First-principles data

Formula; Symmetry; System; experimental value; Functional; Remark; Result
3R-WS2; R3m; +0.5% uniaxial strain along [1-100]; -; HSE06+D3; -; avg. transverse strain ε_T -0.112 %
La4CoPdN4; Cmmm; -; -; PBEsol; -; enthalpy of formation -1.18 eV per atom
orthorhombic Fe5Ge2Si; Fmmm; -; -; PET-OMat-S (machine-learned potential); not the ground state; enthalpy of formation -0.14 eV per atom
tetragonal Mn3CoSn4; P4/mmm; -; -; MS0; -; "density of electronic states g(E) within roughly 0.2 eV on either side of the Fermi level 0.602 states/eV per atom; spin polarization near the Fermi level -31.00 %; highest spin magnetic moment among all atomic sites 3.904 μB"
B2 VRu; Pm-3m; -; -; LDA; -; "C44 110.2 GPa; Poisson's ratio ν_H in the Hill approximation 0.368; polycrystalline longitudinal sound velocity 6.401 km/s; transverse sound velocity v_t of the polycrystalline aggregate 2.927 km/s; Θ_D (elastic) 418.2 K"
tetragonal ordered AlAs0.75Sb0.25; P-4m2; -; -; r2SCAN; -; volume 24.4 A^3/atom
rhombohedral VTi5Al2; R-3m; -; -; MACE-MPA-0 (machine-learned potential); -; lowest Γ-point phonon frequency excluding acoustic modes (imaginary reported as negative) 86.37 1/cm
rhombohedral SbCr2AlO6; R3; -; -; PBEsol+DMFT; -; "maximum dynamically screened moment of a d shell in the paramagnetic state 2.919 μB; largest equal-time local magnetic moment of any d shell 3.051 μB"
rhombohedral Nb2Co3Cu; R-3m; ε_biax = +1% in the (10-10) plane; -; PBEsol; -; volume 12.6 A^3/atom
orthorhombic CrFCl2; Immm; -; -; r2SCAN+rVV10+SOC; -; "highest spin magnetic moment among all atomic sites 2.905 μB; largest orbital moment magnitude on any atom 0.022 μB"
cubic WSTe; F-43m; -; -; AM05; -; volume 21.8 A^3/atom
orthorhombic TaMoAuAl5; Pmm2; ε_biax = +1% in the (100) plane; -; AM05; -; "density of electronic states g(E) within roughly 0.2 eV on either side of the Fermi level 0.299 states/eV per atom; E(ε) − E(0) 2.096 meV atom⁻¹; ⟨σ_∥⟩ (tension positive) 2.115 GPa"
hexagonal NbRh3; P63/mmc; -; -; PBEsol+SOC; -; density of electronic states g(E) within roughly 0.2 eV on either side of the Fermi level 0.649 states/eV per atom
LaAlSiO; P63mc; at 7.5 GPa; -; r2SCAN0; -; calculated E_g (direct) 2.446 eV
orthorhombic LiCu2TaSeS3; Ima2; -; -; MACE-MPA-0 (machine-learned potential); -; bulk modulus B 23 GPa
orthorhombic CoPdNi; Imm2; -; -; PBEsol+DMFT; -; "maximum dynamically screened moment of a d shell in the paramagnetic state 1.612 μB; largest equal-time local magnetic moment of any d shell 1.877 μB; quasiparticle mass enhancement 1/Z 4.319"
rhombohedral LaCr4Se8; R-3m; spins antiparallel between neighbouring (10-10) planes; -; HSEsol; -; highest spin magnetic moment among all atomic sites 3.078 μB
rhombohedral Co4NiCu3; R-3m; -; -; TM; -; total magnetic moment per atom 0.92 Bohr magnetons per atom
C6HF5O; Cc; -2% uniaxial strain along [100]; unstrained C6HF5O (Cc): volume 12.02 Å³/atom (292 K, diffraction); r2SCAN+D3(BJ); -; volume 11.0 A^3/atom
Os4IrCoSi2; P-4m2; on the lattice of Mo4IrCoSi2; -; PBEsol; -; total magnetic moment per atom 0.25 Bohr magnetons per atom
Ba2Ca2Zn2AsPBi2; Cm; at 4.5 GPa; -; HSE06; -; calculated E_g (direct) 0.887 eV
monoclinic ordered HfGe0.5Si0.5O4; P2/m; -; -; MACE-MPA-0 (machine-learned potential); without LO-TO splitting; highest phonon wavenumber at q = 0 (without LO–TO splitting) 827 1/cm
YFeC2; Amm2; -; -; HSE03; -; total magnetic moment per atom 0.50 Bohr magnetons per atom
orthorhombic ScZnAlSn; Pmmm; -; -; HSE06; -; lowest Γ-point phonon frequency excluding acoustic modes (imaginary reported as negative) 98.77 1/cm
monoclinic AlNbO4; C2/m; +1.5% shear strain between [100] and [010]; -; PBEsol; doubtful; average electron effective mass 1.29 m_e
monoclinic Bi3SbSeTe5; Pm; ε_biax = +0.5% in the (001) plane; -; mTASK; -; calculated band gap E_g 0.81 eV
triclinic C14H8AuP6O2; P-1; under an applied pressure of 3 GPa; -; rVV10; -; "lattice constant a 4.539 Å; unit-cell edge length b 6.374 Å; length of lattice vector c 13.16 Å; mass density 2.776 g/cm³; mean distance to the closest neighbouring atom 1.314 Å"
SnSi7; I-42m; -; -; GFN1-xTB (tight binding); -; volume 22.9 A^3/atom
Y5Sc3Sb8; R-3m; -; -; PBEsol; -; volume 27.1 A^3/atom
monoclinic Cu2HgSnS2Se2; C2; -; -; PET-OMAD-S (machine-learned potential); -; enthalpy of formation -0.30 eV per atom
tetragonal Cu5Au2Al; I4/mmm; constrained to the Cu5Zn2Al lattice; -; MACE-MPA-0 (machine-learned potential); -; "G_H 58.72 GPa; VRH Young's modulus 160.6 GPa; C11 266.6 GPa; C12 200.5 GPa; C13 179.8 GPa; C33 205.2 GPa"
trigonal TaSnPtS6; P3m1; -; -; LDA; -; density of electronic states g(E) within roughly 0.2 eV on either side of the Fermi level 0.238 states/eV per atom